Formula, Symmetry, System, Theory, Remark, Result, observed
CdTcCl6, #162, -, r²SCAN with spin–orbit coupling, -, magnetic anisotropy constant -0.13 MJ/m³; magnetic anisotropy energy -0.17 meV per magnetic atom, -
BaLa2Ir, #160, -, r²SCAN, -, resistivity times mean free path along worst axis 92.6 ×10⁻¹⁶ Ω m², -
MnOF2, #14, -, r²SCAN+U, -, theoretical band gap 1.19 eV, -
SrYOsO6, #163, -, r²SCAN, -, spin wave stiffness 520 meV Å²; exchange stiffness 1.5 pJ/m, -
orthorhombic Cu2ZnSiS4(010) grown on cubic PbS(111), -, -, r²SCAN+rVV10 with HSE06 band edges, this method missed its lab check, conduction offset (film less substrate) 0.72 eV, -
Ni2RhIr, #119, 193Ir Mössbauer resonance, r²SCAN, -, quadrupole splitting (Ir) 0.13 mm/s; field gradient Vzz (Ir) 0.82 ×10²¹ V/m²; field gradient's asymmetry (Ir) 0.26, -
cubic Nb(110)/cubic TlCl(110) interface, -, -, r²SCAN+rVV10 with HSE06 band edges, this method failed a lab check: a barrier's change between two metals on one substrate, electron barrier 0.33 eV, -
alpha-CuSCN, -, using the r²SCAN-relaxed structure, G0W0 from HSE06, -, theoretical least direct gap 4.48 eV, "CuSCN (rhombohedral beta-CuSCN, R3m): smallest direct gap = 3.84 eV (film, UV-vis absorption)"
SrPS4, P-1, -, r²SCAN+rVV10 shifted to the HSE06 gap, -, onset of direct absorption at 10 per μm 4.25 eV; efficiency of an ideal solar cell 0.5 μm thick by direct absorption 1.0 %, -
BaW2TeO9, #4, "Te-on-W antisite defect (Te_W), 2a site at x = 0.28, y = 0.52, z = 0.26, growth conditions giving the lowest defect formation energy", r²SCAN with HSE06 band edges, -, formation energy with Fermi level in mid gap 0.78 eV, -
La2PdAu, #11, 197Au Mössbauer resonance, r²SCAN, -, quadrupole splitting (Au) 1.88 mm/s; field gradient Vzz (Au) 17.7 ×10²¹ V/m²; field gradient's asymmetry (Au) 0.06, -
K2Cu3RhF12, #5, -, r²SCAN shifted to the HSE06 gap, -, refractive index at 589 nm 0.59, -
clinopyroxene MgGeO3, #15, "Sb substituting for Ge (Sb_Ge), in the growth environment that most promotes this defect", r²SCAN with HSE06 band edges, -, formation energy with Fermi level at valence band top (charge +1) -0.91 eV; formation energy with Fermi level at valence band top (charge 0) 2.25 eV; formation energy with Fermi level at valence band top (charge -1) 5.88 eV, -
KAg2GeF8, #2, -, r²SCAN shifted to the HSE06 gap, -, direct absorption at 589 nm 4.6 per μm, -
MnAmO3, #62, -, r²SCAN+U, -, states at Fermi level with spin-orbit coupling 0.19 per eV per atom, -
C12H11Br2HgN3O2, #2, -, r²SCAN+rVV10, -, field gradient Vzz (Hg) -36.1 ×10²¹ V/m²; field gradient's asymmetry (Hg) 0.67; quadrupole coupling size (Hg) 338 MHz; highest NQR line (Hg) 181 MHz, -
rock salt-structured LiCl(001) covered by AgMg(110), -, -, r²SCAN+rVV10, -, spacing 3.19 Å, -
rhombohedral Ba3Nb2O8(0001) grown on rhombohedral InF3(01-12), -, -, r²SCAN+rVV10 with HSE06 band edges, -, valence offset (film less substrate) 3.03 eV; conduction offset (film less substrate) 2.78 eV, -
MnN, P63/mmc, -, r²SCAN, -, states at the Fermi level per eV per atom of its element (Mn 3d) 0.31; states at the Fermi level per eV per atom of its element (N 2p) 0.17, -
YCu3(OH)6Cl3, #164, at T = 300 K, r²SCAN, -, tunnelling percent of conductivity 16, -
Sr9In4N, #87, -, r²SCAN, -, quadrupole coupling size (N) 1.23 MHz; highest NQR line (N) 0.924 MHz, -
Ti2VAl3, #65, -, r²SCAN, -, Neel temperature 732 K; magnon bandwidth 488 meV; fastest magnon speed 250 km/s, -
orthorhombic ZnAs(001) grown on orthorhombic GeSe(100), -, -, r²SCAN+rVV10 with HSE06 band edges, -, valence offset (film less substrate) 0.29 eV; conduction offset (film less substrate) -0.13 eV, -
Sc2Co3Ir, #166, 193Ir Mössbauer resonance, r²SCAN, -, quadrupole splitting (Ir) -4.60 mm/s; field gradient Vzz (Ir) -29.9 ×10²¹ V/m²; field gradient's asymmetry (Ir) 0.00, -